Simulation summary

Crystal; Space group; Case; measured; Functional; Remark; Atomic volume [Å^3/atom]
WCuAl; No. 74; -; -; DFT (r2SCAN); -; 13.3
V₂TiReS₈; No. 25; 0% unlike-species pairs, Pmm2 ordering; -; rVV10; -; 18.3
SnTaVS₆; No. 163; -; -; rev-vdW-DF2; -; 20.4
Co₃AgCu₄; No. 8; -; -; PET-OMat-S (machine-learned potential); -; 12.3
InGa₂; No. 139; +3% (001) biaxial strain; -; r2SCAN+SOC; doubtful: the k-mesh, or the interpolation on it, may be too coarse; 21.6
rhombohedral BaBiO₃; -; -; volume = 16.58 Å³/atom (diffraction); MACE-MPA-0 (machine-learned potential); -; 17.2
MoAu₄; No. 139; -; -; PET-MAD-S 1.6 (machine-learned potential); -; 17.3
NaBiSn₂O₆; No. 123; -; -; DFT (PBEsol); -; 13.1